DFT results

Within PW91, chalcopyrite CuGaS2 (I-42d) (started as I-42d) (remark: doubtful: it includes the strain energy of another functional's geometry) is found to have a formation energy per atom of -0.60 eV per atom. Ag2NiMn3O8 (P63mc) was studied in r²SCAN, where its maximum local spin moment equals 3.040 μB. TiSi (titanium monosilicide) (Cmmm) was studied in rSCAN, where its D(E) averaged from about 0.2 eV below to about 0.2 eV above E_F equals 0.523 states/eV per atom. Within WC, PtSb (Fm3̄m) (remark: doubtful: it includes the strain energy of another functional's geometry) is found to have a formation energy per atom of -0.26 eV per atom. In experiments on PtSb (P63/mmc), the formation enthalpy is -105 kJ/mol (298.15 K, direct synthesis calorimetry). MoWO6 (P4mm) (-1.5% uniaxial strain along [100]) was studied in PBE, where its strain energy equals 2.134 meV/atom and its longitudinal stress in uniaxial tension (+) or compression (−) equals -3.101 GPa. Within PBEsol, Hf₂N₅Nb₃ (I4/mmm) is found to have a D(E) averaged from about 0.2 eV below to about 0.2 eV above E_F of 0.397 states/eV per atom. Se (Pmma) (-0.75% biaxial strain in the (010) plane) was studied in PBEsol, where its maximum first-shell Se–neighbour separation r_max equals 2.959 angstrom and its strain component in the direction normal to (010) equals 0.241 %. Within PBE, CoF₄Pd (Cmmm) (biaxially strained by +0.5% in the (001) plane) is found to have a volume of 13.3 Å3/atom. Within PBE, CdPb₅Te₆ (C2/m) (uniaxially strained by +4.5% along [010]) is found to have a volume of 34.8 Å3/atom. Cd₄S₂SeTe (I4̄m2) was studied in r²SCAN, where its volume equals 23.1 Å3/atom. PbHgS2 (R-3m) (at 6 GPa) was studied in PET-OMAD-S (machine-learned potential), where its lowest zone-center optical phonon frequency (negative if imaginary) equals 69.93 1/cm. A-lanthanum(III) oxide was studied in r²SCAN, where its theoretical VBM–CBM gap equals 4.26 eV. Experimentally, it has a band gap of 6.0 eV (indirect, approximate). GaIn₃Se₂Te₂ (Cm) was studied in PBE+D3(BJ), where its volume equals 31.0 Å3/atom. Within SevenNet-l3i5 (machine-learned potential), Al₅CoMoTi (P4/mmm) (uniaxially strained by +1% along [100]) is found to have a volume of 14.8 Å3/atom. Within PBEsol, Ag₂GeO₂ (C2/c) (uniaxially strained by +3% along [001]) is found to have a maximum first-shell O–neighbour separation r_max of 2.251 angstrom and an average lateral strain of -0.497 %. A two-dimensional crystal of PtSe₂ (platinum diselenide) (+1% in-plane uniaxial strain perpendicular to the shortest lattice vector) was studied in HSEsol, where its theoretical VBM–CBM gap equals 1.86 eV. AsKMn (P4/nmm) was studied in PBEsol, where its incompressibility equals 23 GPa. Within PBE+D3(BJ), S₈TaW₃ (Pmm2) is found to have a volume of 17.7 Å3/atom. ordered In₀.₇₅Ga₀.₂₅Se (P3m1) ([112̄0] axis strained by +2%, remaining dimensions unchanged) was studied in PBE+D3(BJ), where its average nearest-neighbour interatomic distance equals 2.616 angstrom, its minimum first-shell coordination distance d_min of Ga equals 2.540 angstrom and its maximum first-shell Ga–neighbour separation r_max equals 2.624 angstrom. MgGeN₂ (magnesium germanium nitride) (P3m1) (uniaxially strained by -1.6% along [0001]) was studied in HSE06, where its theoretical VBM–CBM gap equals 1.21 eV. In the lab, MgGeN2 (Pna21) shows a band gap of 4.28 eV (film, optical transmittance). CrFe2Al (Fm-3m) was studied in PBE, where its net magnetization equals 0.24 μB/atom. In the lab, it shows a saturation moment per atom of 0.3952 μB (2 K, SQUID). Within PBEsol, ScInO3 (Cm) is found to have a m_e* of 0.33 mₑ. Within PBE, InLaNi₅ (P6₃/mmc) is found to have a formation energy per atom of -0.29 eV per atom. Within rSCAN, Mn₂Ni₅Pt (P4/mmm) (remark: doubtful: it includes the strain energy of another functional's geometry) is found to have a formation energy per atom of -0.28 eV per atom. Within r²SCAN, MoReSe₄ (P6̄m2) is found to have a net magnetization of 0.17 μB/atom. Within r²SCAN, Al₃C₃Sc (P6₃/mmc) (uniaxially strained by -1% along [0001]) is found to have a theoretical VBM–CBM gap of 0.21 eV. ScI3 (P-31m) was studied in HSE06, where its theoretical direct band gap equals 3.116 eV. Pd3PtGe2V2 (Pm) was studied in PBEsol, where its formation energy per atom equals -0.33 eV per atom. Within r²SCAN, CoCsF₄Li (P4/mmm) (remark: not the ground state) is found to have a net magnetization of 0.43 μB/atom. Within PBEsol, O₆Pb₂SnZr (Cm) is found to have a volume of 14.1 Å3/atom. CGeSiSn (P3m1) (biaxially strained by -3% in the (0001) plane, cell otherwise fixed) was studied in PBEsol, where its average nearest-neighbour interatomic distance equals 2.066 angstrom, its minimum first-shell coordination distance d_min of Sn equals 2.199 angstrom and its maximum first-shell Sn–neighbour separation r_max equals 2.199 angstrom. Co₂NiPtSi₄ (Pm) (biaxially strained by -0.5% in the (001) plane) was studied in GFN1-xTB (tight binding) (remark: doubtful: it relaxed to a cell whose proportions differ from the given one's by over 8%), where its volume equals 13.6 Å3/atom.